[rev-vdW-DF2] hexagonal platinum disulphide in P6₃mc: calculated VBM–CBM gap = 0.80 eV [experiment: PtS2 (P-3m1): band gap = 0.95 eV]
[PBE+D3(BJ)] orthorhombic TaNbW₂S₈ in Pmm2, (010) biaxial strain, ε_∥ = +4.5%, ε_⊥ = 0: calculated VBM–CBM gap = 0.00 eV
[optB86b-vdW] cubic Ta₃Li in Pm3̄n: calculated VBM–CBM gap = 0.00 eV
[PBEsol] hexagonal Gd2O3 in P-3m1, -4.5% uniaxial strain along [1-100], other dimensions held: calculated VBM–CBM gap = 3.04 eV [experiment: unstrained Gd2O3 (Ia-3): band gap = 5.4 eV (at an unstated temperature)]
[PBE] rhombohedral MnCoSn₂O₆ in R3, -1.2% isotropic strain within the (0001) plane: calculated VBM–CBM gap = 0.00 eV
[HSEsol] tetragonal Sr₂TiSnO₆ in P4/mmm, +3.38% shear deformation between [001] and [100]: calculated VBM–CBM gap = 4.38 eV
[SCAN] NbRh in Pmma, +2% uniaxial strain along [010]: calculated VBM–CBM gap = 0.00 eV [experiment: unstrained NbRh (B19, Pmma): band gap = 0 eV (a metal, no gap)]
[HSE06@PBE] trigonal InGa₃Se₃S in P3m1, (0001) biaxial strain, ε_∥ = +2.4%, ε_⊥ = 0: calculated VBM–CBM gap = 1.04 eV
[HSE06@PBE] PbCdS2 in R-3m: calculated VBM–CBM gap = 1.38 eV
[PBE0@PBE] lead dibromide, 2D form: calculated VBM–CBM gap = 4.33 eV
[HSE06@PBE] rhombohedral InAlO₃ in R32: calculated VBM–CBM gap = 3.91 eV
[PBE] Pb3HgS4 in R-3m: calculated VBM–CBM gap = 0.57 eV
[PBEsol] rhombohedral Hf₂Ti₂CrC₅ in R3̄m, +2% isotropic strain within the (0001) plane: calculated VBM–CBM gap = 0.00 eV
[LDA] rhombohedral Zn₂TeSe in R3̄m, lattice fixed to that of Mn₂TeSe: calculated VBM–CBM gap = 0.00 eV [experiment: unstrained ZnSe0.5Te0.5 (alloy, F-43m): band gap = 2.12 eV]
[PBE+D3(BJ)] trigonal Ca₆Bi₃Br₂Cl in P31m: calculated VBM–CBM gap = 1.03 eV
[PBE+D3(BJ)] monoclinic Cd₂Ti₂P₃Cl₃ in C2/m, under 3 GPa pressure: calculated VBM–CBM gap = 0.15 eV
[HSE06] PbCd2S3 in Cc, Cc order: calculated VBM–CBM gap = 2.65 eV
[PBE0@PBE] GaAl4As5 in Cm, -3% uniaxial strain along [001]: calculated VBM–CBM gap = 2.39 eV
[PW91] greenockite (cadmium(II) sulfide), under uniaxial strain of -1% in the [112̄0] direction: calculated VBM–CBM gap = 1.17 eV [experiment: unstrained CdS (hexagonal, P63mc): band gap = 2.42 eV]
[optB88-vdW] trigonal TaGe₂Sb in P3m1: calculated VBM–CBM gap = 0.00 eV
[B3PW91] trigonal GaAl₂AsSb₂ in P3m1: calculated VBM–CBM gap = 1.07 eV
[TPSS] ZrTi2N3 in P-3m1, +3% biaxial strain in the (10-10) plane: calculated VBM–CBM gap = 0.00 eV
[HSE06] BiSb₃Se₆, 2D form (remark: doubtful: the cells may differ in a second way, such as a distortion that only some of them made, so their differences needn't come from the stated change): calculated VBM–CBM gap = 1.79 eV
[RPBE+D3] GaAl2Sb3 in P3m1, -1.2% uniaxial strain along [0001]: calculated VBM–CBM gap = 0.39 eV
[PBE0@PBE] SnO2 in P63mc, +3% biaxial strain in the (0001) plane: calculated VBM–CBM gap = 3.04 eV [experiment: SnO2 (P42/mnm): band gap = 3.7 eV (n-type)]
[RPBE] RhNiAl2 in P4/mmm, at 4.5 GPa: calculated VBM–CBM gap = 0.00 eV
[PBE] BaPbAl4Te8 in P422, +3% biaxial strain in the (001) plane, other dimensions held: calculated VBM–CBM gap = 1.50 eV
[r²SCAN+rVV10] orthorhombic Sn₃Ge₃Si₄ in Imm2, under uniaxial strain of +0.75% in the [010] direction: calculated VBM–CBM gap = 0.00 eV
[LDA] orthorhombic diarsenic pentoxide in Fdd2, +2.4% isotropic strain within the (100) plane: calculated VBM–CBM gap = 2.07 eV
[PBE] Mg5Zn2O7 in R-3m, +4.5% uniaxial strain along [11-20]: calculated VBM–CBM gap = 2.78 eV
[PBE+D2] trigonal Sn₇Si₅ in P3m1: calculated VBM–CBM gap = 0.00 eV
[RPBE] hexagonal Na₂MgCd in P6₃/mmc: calculated VBM–CBM gap = 0.00 eV